[r2SCAN meta-GGA] Pb2ZnH6 (I4/mmm): DOS at E_F = 0.113 states/eV per atom
[DFT (PBEsol)] AuIn4 (Ccce, #68), +1% (010) biaxial strain (remark: doubtful): strain energy = 1.028 meV/atom
[PET-OMAD-S (machine-learned potential)] Pt: average volume per atom = 15.0 Å³/atom; vs observed: volume 15.08 Å³/atom (diffraction)
[r2SCAN meta-GGA] Mo3Ge2Si4 (Fmm2, #42): mass density = 7.224 g/cc, mean nearest-neighbor separation = 2.596 angstrom, cell parameter a = 4.588 angstrom, lattice parameter b = 13.76 angstrom, c-axis lattice parameter = 7.943 angstrom, mean distance d_avg of the 10 nearest atoms from the Mo site = 2.644 angstrom